formula; symmetry; case; theory; remark; result; experiment
Cu2ZnCdV2O8; C2/m; +4.5% biaxial strain in the (001) plane; r2SCAN; without LO-TO splitting; top optical phonon 818 cm-1; -
TiSc3N4; Cmmm; -; HSE06; -; elastic Debye temperature 949.8 K; -
RhY2Ge; Amm2; -; r2SCAN; -; lowest optical phonon at the zone centre (negative if imaginary) 81.44 cm⁻¹; -
Ca2Ba2As2O; I4/mmm; -; SevenNet-0 (machine-learned potential); without LO-TO splitting; top optical phonon 236 cm-1; -
Al5C3N; P63mc; -; PBEsol; -; "lowest optical phonon at the zone centre (negative if imaginary) 80.52 cm⁻¹; mean electronic relative permittivity 7.266; long-wavelength refractive index (mean over directions) 2.696"; -
HfTe2; P63mc; under biaxial strain of +2% in the (0001) plane, other dimensions fixed; rVV10; -; lowest optical phonon at the zone centre (negative if imaginary) 14.88 cm⁻¹; -
HfCuLiBr6; R3; -; r2SCAN+D3(BJ)-ATM; -; volume 27.1 Å³/atom; -
TaAu2; P21/m; -; HSE06; -; volume 17.3 Å³/atom; -
Cu3BaO4; Cmmm; under biaxial strain of +3% in the (010) plane, other dimensions fixed; BEEF-vdW; -; "density of states within about 0.2 eV of the Fermi level 0.290 states/eV per atom; spin polarisation near the Fermi level 9.35 %; largest spin moment on one atom 0.324 μB; energy relative to the unstrained cell 13.58 meV/atom; mean in-plane stress, positive in tension 4.566 GPa"; -
AuAgCs2Te2; P-6m2; [0001] axis strained by +1%, remaining dimensions unchanged; r2SCAN; -; "mean distance to the nearest neighbour 3.167 Å; shortest distance from Te to its first shell of neighbours 2.770 Å; longest distance from Te to its first shell of neighbours 2.770 Å"; -
AlHf2C; R-3m; at the lattice parameters of Hf2GaC; PBEsol; -; lowest optical phonon at the zone centre (negative if imaginary) 138.4 cm⁻¹; -
CaPN; P21/m; -; PET-OMAD-S (machine-learned potential); -; bulk modulus 74 GPa; -
ZrRaO3; Pm-3m; -; PBE0; -; calculated band gap 5.44 eV; -
SnGeSb2Te5; R3m; -; rVV10; -; energy of formation -0.14 eV/atom; -
AlAcLi2Te3S; Cm; -; MACE-MPA-0 (machine-learned potential); -; elastic Debye temperature 195.4 K; -
InAlP2; P-4m2; at 1 GPa; r2SCAN; -; lowest optical phonon at the zone centre (negative if imaginary) 62.82 cm⁻¹; -
InAl4P4Sb; R3m; -; PBEsol; -; volume 23.0 Å³/atom; -
Mg4SiGeO8; P3m1; -; PBEsol; -; birefringence (extraordinary less ordinary index) 0.047; -
Ca2Sr3BaO6; C2/m; -; r2SCAN; -; "mean distance from Ca to its 6 nearest neighbours 2.504 Å; mean distance from Ba to its 6 nearest neighbours 2.672 Å"; -
SnTe2; R-3m; at the lattice parameters of TiTe2; rVV10; without LO-TO splitting; top optical phonon 124 cm-1; -
wurtzite ZnTe; -; under biaxial strain of +3% in the (11-20) plane, other dimensions fixed; MACE-MPA-0 (machine-learned potential); -; "energy relative to the unstrained cell 16.96 meV/atom; mean in-plane stress, positive in tension 2.825 GPa"; -
Al2GaP3; P3m1; (0001) in-plane biaxial strain of -2.4%; PET-MAD-S 1.6+D3(BJ) (machine-learned potential); -; volume 19.4 Å³/atom; -
post-perovskite SnCaO3; -; uniaxial strain ε = +2% along [100]; PET-OMat-S+D3(BJ) (machine-learned potential); -; "energy relative to the unstrained cell 4.642 meV/atom; uniaxial stress, positive in tension 5.959 GPa"; -
Zn2AuTa; Fm-3m; -; SCAN+rVV10; -; volume 15.0 Å³/atom; -
LuCaTeSe; R3m; -; PBEsol; -; elastic Debye temperature 259.6 K; -
Ga2Na2OSe3; C2; -; r2SCAN+D4; without LO-TO splitting; top optical phonon 626 cm-1; -
HfSi; Cmcm; -; LDA; -; volume 16.3 Å³/atom; HfSi (Pnma): volume = 16.97 Å³/atom (diffraction)
ZnCdMgO3; P-3m1; uniaxial strain ε = -2% along [0001]; r2SCAN+D4; without LO-TO splitting; top optical phonon 621 cm-1; -
MoRuTi2C4; P2/m; -; PET-MAD-S 1.6 (machine-learned potential); -; "shear modulus (Hill average) 154.9 GPa; Young's modulus (Hill average) 390.9 GPa; Poisson's ratio (Hill average) 0.262; longitudinal speed of sound in a polycrystal 8.259 km/s; transverse speed of sound in a polycrystal 4.692 km/s; elastic Debye temperature 719.5 K"; -
PdKCsGe2; P-6m2; (10-10) in-plane biaxial strain of -1%; PBEsol; -; calculated smallest direct gap 0.342 eV; -
Cd3Hg2; C2/m; -; MACE-MPA-0 (machine-learned potential); "doubtful: it relaxed to a cell whose proportions differ from the given one's by over 8%; without LO-TO splitting"; top optical phonon 120 cm-1; -
AlGaSrTe4; P4/nbm; at the lattice parameters of BaGaAlTe4; MS1; -; calculated band gap 1.32 eV; -